First-principles data

* barium zirconium tin oxide Ba2ZrSnO6 [Fm-3m]: PBEsol calculated direct gap Eg,dir 4.156 eV [observed: BaZr0.5Sn0.5O3 (alloy, Pm-3m): band gap 4.2 eV (UV-vis diffuse reflectance at room temperature)]
* In3AlP2As2 [P3m1], ε_[1-100] = -1.5%, uniaxial: TASK calculated VBM–CBM gap 1.48 eV
* Cd2Zn3S2Se3 [Imm2], (001) biaxial strain, ε = +1%: PBEsol volume per atom 23.3 Å³ per atom
* Li2H6PtO6 [P-3], -2.25% (0001) biaxial strain, out-of-plane dimension fixed: MACE-MPA-0+D3(BJ) (machine-learned potential) total energy per atom referenced to zero strain 3.279 meV/atom, mean in-plane stress (negative in compression) -3.376 GPa
* tin bismuth telluride SnBi2Te4 [R-3m]: PET-OMat-S (machine-learned potential) (remark: doubtful: it includes the strain energy of another functional's geometry) ΔHf -0.25 eV/atom [observed: formation enthalpy -170.5 kJ/mol (298 K, EMF)]
* lithium thallium gallium telluride Li2TlGaTe4 [I-4], ε_[001] = -2%, uniaxial: HSE06 calculated VBM–CBM gap 1.65 eV
* KRbCaZn2Se4 [Cm]: SevenNet-l3i5+D3(BJ) (machine-learned potential) bulk elastic modulus 27 GPa
* Co-Ni compound CoNi7 [Cmmm]: EAM (force field) G_Hill 82.95 GPa, VRH-averaged elastic modulus E 215.7 GPa, max. Γ phonon freq. (computed cell) 321.0 cm^-1, ν_VRH 0.300, longitudinal sound speed in the polycrystalline material 5.706 km s⁻¹, speed of sound (shear waves, polycrystal) 3.049 km s⁻¹
* Rb4IBr3F4 [Amm2]: HISS bulk elastic modulus 19 GPa
* Au2MgSiSe2Te2 [C2]: PBEsol bulk elastic modulus 26 GPa
* gold gallium sulfide AuGaS2 [P42/m], with the lattice vectors of AuAlS2: DD-RSH-CAM calculated direct gap Eg,dir 4.993 eV
* SrHfAs2O8 [P-3m1]: PBEsol min. optical phonon freq. at Γ (imag. as negative) -69.34 cm^-1, average ε∞ 3.375, isotropically averaged refractive index n(λ → ∞) 1.837, optical birefringence (extraordinary minus ordinary) -0.018
* Ba3Y2S6 [I4/mmm]: PBEsol ΔHf -2.09 eV/atom
* Ca-Mg-Ni compound Ca2MgNi2 [Immm]: PBEsol bulk elastic modulus 52 GPa
* Ga5As4Sb [R3m], under 6 GPa: PET-OMAD-S (machine-learned potential) min. optical phonon freq. at Γ (imag. as negative) 33.77 cm^-1
* Fe2CoIr6 [P-31m], +1.5% biaxial strain in the (0001) plane: WC magnetic moment 0.72 μB per atom
* strontium gold oxide SrAu2O2 [I41/amd]: r2SCAN+D3(BJ)-ATM electron band mass 0.15 m0
* Al3N2As [Cm]: HSE06 density of states within about 0.4 eV of the Fermi energy 0.046 states/eV per atom
* hexagonal perovskite Ba5Ta4O15, (0001) biaxial strain, ε = +1%: r2SCAN ε(0) 48.0 [observed: unstrained Ba5Ta4O15 (P-3m1): static permittivity 28 (ceramic, at 5.55 GHz)]
* zirconium nitride Zr2N [P-3m1]: BEEF-vdW density of states within about 0.2 eV of the Fermi energy 1.015 states/eV per atom, Fermi-surface average of vF 2.492 10⁵ m/s, intraband plasma frequency ωp (isotropic average) 3.880 eV, Drude ħω_p (ab-plane component) 3.755 eV, c-axis unscreened plasma energy 4.120 eV, orientation-averaged ρλ product 9.997 10⁻¹⁶ Ω m²
* FeSbS [Pmn21]: PBEsol volume per atom 16.3 Å³ per atom [observed: FeSbS (P21/c): volume 16.59 Å³/atom (diffraction)]
* RbScSe2 [P-3m1]: GW (G0W0 from HSE06) calculated direct gap Eg,dir 3.403 eV
* copper indium cobalt selenide Cu2InCoSe4 [I-42m]: PET-OMat-S (machine-learned potential) bulk elastic modulus 67 GPa
* indium gallium antimonide InGa2Sb3 [I-4m2]: PBEsol G_Hill 25.87 GPa, VRH-averaged elastic modulus E 65.82 GPa, c11 86.08 GPa, c12 21.90 GPa, c13 36.12 GPa, c33 73.19 GPa
* CuHg2GaTe3S [Cm], +3.6% biaxial strain in the (001) plane: N12 (remark: without LO-TO splitting) highest Γ-point phonon frequency 285 cm^-1
* Mo2PtRh [Cmmm]: PET-OMat-S (machine-learned potential) bulk elastic modulus 265 GPa
* Ba2MnO2Cl2 [I4/mmm]: HSE06 (remark: not the ground state) maximum atom-resolved spin moment 4.355 μB
* Sc-Li-Ga-Al compound ScLiGaAl [Pmmm]: r2SCAN density of states within about 0.2 eV of the Fermi energy 0.451 states/eV per atom, Fermi-surface average of vF 5.531 10⁵ m/s
* B2NAs [P-4m2]: HSE06 calculated direct gap Eg,dir 0.914 eV
* Y2S2Se [Immm], +6.75% shear strain between [010] and [100]: PBEsol (remark: without LO-TO splitting) highest Γ-point phonon frequency 306 cm^-1
* potassium sodium tin oxide K2Na2SnO4 [C2/m]: LDA volume per atom 15.3 Å³ per atom
* Ti-Ta-Re compound Ti2TaRe3 [P3m1]: MACE-MPA-0 (machine-learned potential) G_Hill 90.03 GPa, VRH-averaged elastic modulus E 242.8 GPa, c11 403.6 GPa, c12 220.7 GPa, c13 205.9 GPa, c33 345.4 GPa